DFT results

Crystal	Symmetry	System	Functional	Remark	Result	observed
BaZn2InSn	P4/nmm	(100) surface, 4.6 Å film	GGA-PBEsol	-	surface energy 0.8 J/m2	-
rhombohedral BaLa3	R-3m	(10-10) slab, 10.8 Å thick film	r2SCAN+SOC	-	work function 2.6 eV	-
tetragonal Fe4PtPd2Ni3	P4mm	(110) slab, 3.7 Å thick film	GGA-PBEsol	-	magnetic moment per atom 1.5 μB/atom	-
cubic Cs2NaTiCl6	Fm-3m	(110) slab, 14.6 Å thick film	HSE06	-	ionization potential 5.9 eV	-
KBaHgSb	F-43m	(110) surface, 5.8 Å film	N12-SX	-	ionization potential 3.1 eV	-
V2W	I4/mmm	neutral V vacancy, 27-atom cell, V-rich	r2SCAN+D3(BJ)-ATM	-	E_f 3.5 eV	-
hexagonal Be2Hf	P6/mmm	point defect As(Be), substituted fraction x = 1/24	GGA-PBEsol	-	mean density of states in a window of roughly ±0.4 eV centred on E_F 0.511 states/eV per atom	-
monoclinic CsRb2I3Br6	C2/m	-	HSE06	-	mixing energy relative to CsIBr2 and RbIBr2 in the R-3m structure 0.723 meV/atom	-
tetragonal SrCuGa2Al	I-4m2	point defect Cd(Ga), substituted fraction x = 1/10	HSE06	-	mean density of states in a window of roughly ±0.4 eV centred on E_F 0.300 states/eV per atom	-
PdAu3In2	C2/m	(001) surface, 8.9 Å film	HSE06	-	work function 4.3 eV	-
monoclinic Ga2TeSe	C2/m	-	HSE06+D3(BJ)	-	calculated minimum direct band gap 1.361 eV; orientationally averaged effective hole mass (harmonic average) 0.315 m₀	GaTe0.5Se0.5 (alloy, monoclinic, C2/m): band gap 1.8 eV (nanostructure, photoluminescence)
InAl2BAs4	R3m	(11-20) surface, 7.9 Å film	LDA	-	ionization potential 5.1 eV	-
monoclinic Mg2CdZn2O5	C2	point defect Ga(Cd), substituted fraction x = 1/4	GGA-PBEsol	-	calculated maximum gap around the Fermi energy 1.263 eV; calculated energy separation between the highest filled and lowest empty states 0.000 eV	-
tetragonal AgCu2VSe4	P-42m	point defect Ag(V)[0], calculated in a cell of 32 atoms	RS-DDH	-	calculated maximum gap around the Fermi energy 0.783 eV; calculated energy separation between the highest filled and lowest empty states 0.000 eV; total spin moment m_s of the cell 4 Bohr magnetons; highest spin moment of any atom 0.386 Bohr magnetons	-
tetragonal Nb2Co2SiGe	P-4m2	-	OFR2	doubtful	orientationally averaged effective hole mass (harmonic average) 0.576 m₀	-
4H-Ge	-	point defect S(Ge) (site 1 of 2), substituted fraction x = 1/32	PET-MAD-S 1.6 (machine-learned potential)	-	substitution energy E_sub 1.3 eV	-